Calculated properties

orthorhombic Ta2IrCo5 (#38) | GGA-PBEsol | DOS within ~0.2 eV of E_F 0.882 states/eV per atom | Voigt–Reuss–Hill shear modulus 139.3 GPa | E_VRH 359.8 GPa | isotropic Poisson ratio (VRH) 0.291 | v_L (polycrystal) 5.713 km s⁻¹ | aggregate shear-wave velocity V_S 3.101 km s⁻¹
orthorhombic MoAg (#65) | LDA | DOS within ~0.2 eV of E_F 0.727 states/eV per atom
monoclinic MgZn3SSe3 (#6), +2% biaxial strain in the (001) plane, other dimensions held | LDA | orientationally averaged effective hole mass (harmonic average) 0.293 mₑ | strain energy 7.275 meV atom⁻¹ | mean in-plane normal stress in the tension-positive convention 2.729 GPa
orthorhombic GeTiO4 (#65) | GGA-PBE | volume per atom 10.2 Å³ per atom
hexagonal WVS2Se2 (#187) | PBE+D3(BJ) | volume per atom 18.1 Å³ per atom
orthorhombic TiTaSi4 (#38) | GGA-PBE (remark: doubtful: it includes the strain energy of another functional's geometry) | formation energy from the elements -0.40 eV/atom
zinc-blende CdSe (F-43m), +3% uniaxial strain along [001], other dimensions held | bond-order (force field) | frequency of the lowest Γ-point optical mode (negative values denote imaginary frequencies) 216.7 cm⁻¹
ferroelectric LiTaO3 (R3c), -4.5% biaxial strain in the (0001) plane | HSE06@PBE | calculated band gap E_g 5.73 eV [measured: unstrained LiTaO3 (R3c): band gap = 4.5 eV (UV absorption edge)]
trigonal tellurium (#152), -1.5% biaxial strain in the (11-20) plane | LDA | volume per atom 31.6 Å³ per atom [measured: unstrained Te (P3121): volume = 33.94 Å³/atom (diffraction)]
MnAl (Pm-3m) | MACE-MPA-0 (machine-learned potential) | volume per atom 13.1 Å³ per atom
pilsenite (Bi4Te3) (#166), -3% biaxial strain in the (0001) plane | GGA-PBE | volume per atom 35.2 Å³ per atom [measured: unstrained Bi4Te3 (R-3m): volume = 34.22 Å³/atom (diffraction)]
Li2TaNbO6 (R-3), +0.8% uniaxial strain along [1-100] | GGA-PBE (remark: doubtful) | electron effective mass 0.62 mₑ